DFT results

Task: estimate the PBEsol result for hexagonal TlBiS$_2$ [P$\bar{6}$m2].
Answer: volume 29 Å³/atom
Measurements on TlBiS2 (R-3m) find a volume of 26.59 Å³/atom (295 K, diffraction).

Q: What does rev-vdW-DF2 give for Sn5C4Ge [R3m]?
A: The volume is 19 Å³/atom.